First-principles data

compound, space group, system, experimental value, theory, remark, result
PbSn₂GeSe₂Te₂, "Pm, No. 6", "+1.6% biaxial strain in (001), no Poisson relaxation", -, HSE06, -, calculated lowest direct band-gap energy E_dir 0.796 eV
ZrAg₂TeO₆, "R3, No. 146", -, -, RS-DDH+SOC, -, calculated lowest direct band-gap energy E_dir 3.183 eV
YLuO₃, "P2₁/m, No. 11", with the lattice vectors of LaYO₃, -, B3LYP, -, calculated lowest direct band-gap energy E_dir 4.740 eV
PbPdF₆, "R3̄, No. 148", -, -, r2SCAN, -, calculated lowest direct band-gap energy E_dir 2.293 eV
PtSSe, "R3̄m, No. 166", -, -, sX-LDA, doubtful: the gap is so narrow that the bands may be crossed or inverted, calculated lowest direct band-gap energy E_dir 0.931 eV
NbTlO₃, "R3m, No. 160", -, -, TASK, -, calculated lowest direct band-gap energy E_dir 2.611 eV
ordered MgS₀.₂Se₀.₈, "I4/mmm, No. 139", -, -, r2SCAN, -, calculated lowest direct band-gap energy E_dir 2.784 eV
Al₃P₂As, "C222, No. 21", pressurized to 3 GPa, -, HSE06, -, calculated lowest direct band-gap energy E_dir 2.123 eV
InRbSe, "Cmcm, No. 63", -, -, r2SCAN, doubtful: the gap is so narrow that the bands may be crossed or inverted, calculated lowest direct band-gap energy E_dir 0.147 eV
Cd₂MgSe₂Te, "Cm, No. 8", with the lattice vectors of MgZn₂Se₂Te, -, r2SCAN0, -, calculated lowest direct band-gap energy E_dir 3.233 eV
B₄P₂AsSb, "P4̄m2, No. 115", -, -, PBEsol, -, calculated lowest direct band-gap energy E_dir 0.702 eV
SnCdLi₂Te₄, "I4̄2m, No. 121", -, -, PBEsol, -, calculated lowest direct band-gap energy E_dir 0.780 eV
BaSiO3, R-3m, -3% uniaxial strain along [1-100], -, HSE06, -, calculated lowest direct band-gap energy E_dir 5.790 eV
CdB₂SiO₆, "R3̄, No. 148", -, -, evGW0@r2SCAN, -, calculated lowest direct band-gap energy E_dir 7.308 eV
Na2ZnSiTe4, I-4, -, -, HSE06, -, calculated lowest direct band-gap energy E_dir 2.561 eV
CuLi₂Sb, "F4̄3m, No. 216", with the lattice vectors of Li₂PtSb, -, r2SCAN, -, calculated lowest direct band-gap energy E_dir 1.421 eV
SnGeS₃, "R3̄, No. 148", -, SnGeS3 (P21/c): band gap 2.23 eV, evGW@r2SCAN, -, calculated lowest direct band-gap energy E_dir 1.223 eV
AsS₂, "C2/m, No. 12", with the lattice vectors of SbS₂, -, PBEsol+D3(BJ), -, calculated lowest direct band-gap energy E_dir 1.156 eV
AlGaScN₃, "Imm2, No. 44", under biaxial strain of -3% in the (001) plane, -, HSE06, -, calculated lowest direct band-gap energy E_dir 2.834 eV
RaS2, C2/c, -0.8% biaxial strain in the (001) plane, -, HSE06, -, calculated lowest direct band-gap energy E_dir 2.824 eV; strain energy per atom 0.642 meV per atom; mean biaxial stress (tension positive) -0.384 GPa
Cs₂H₂FBr₃, "Fmm2, No. 42", with the lattice vectors of Cs₂H₂FCl₃, -, LDA, -, calculated lowest direct band-gap energy E_dir 3.878 eV
HgCd₂STe₂, "Imm2, No. 44", -, -, r2SCAN, -, calculated lowest direct band-gap energy E_dir 0.479 eV
Ca₃N₂, "P3̄m1, No. 164", under biaxial strain of -2.4% in the (101̄0) plane, "unstrained Ca3N2 (α, anti-bixbyite, Ia-3): band gap 1.55 eV", HSE06, -, calculated lowest direct band-gap energy E_dir 2.979 eV; strain energy per atom 2.872 meV per atom; mean biaxial stress (tension positive) -1.049 GPa
Rb2AcYSe4, P2/m, -, -, PBEsol, -, calculated lowest direct band-gap energy E_dir 2.019 eV
NaLaOTe, "P4/nmm, No. 129", -, -, HSE06, -, calculated lowest direct band-gap energy E_dir 3.265 eV; orientationally averaged effective hole mass (harmonic average) 0.611 mₑ
K4NiSb2S8, P-1, on the lattice of K4NiP2S8, -, r2SCAN+rVV10, -, calculated lowest direct band-gap energy E_dir 1.237 eV
Ta2O5, Pmmn, -, "Ta2O5 (Amm2): band gap 4.0 eV (powder, diffuse reflectance)", PBE0, -, calculated lowest direct band-gap energy E_dir 5.176 eV
Nb₅TaK₂O₁₆, "P1, No. 1", -, -, r2SCANh, -, calculated lowest direct band-gap energy E_dir 4.260 eV
Mg₄N₂BrI, "R3̄m, No. 166", -, -, B3LYP+SOC, -, calculated lowest direct band-gap energy E_dir 1.202 eV
Zn₄CdS₃Te₂, "R3m, No. 160", -, -, vdW-DF-C09, -, calculated lowest direct band-gap energy E_dir 0.464 eV
AlInO₃, "R3m, No. 160", pressurized to 3 GPa, -, MN12-SX, -, calculated lowest direct band-gap energy E_dir 3.788 eV
ZnAg₂F₄, "I4̄, No. 82", -, -, PBEsol, -, calculated lowest direct band-gap energy E_dir 1.279 eV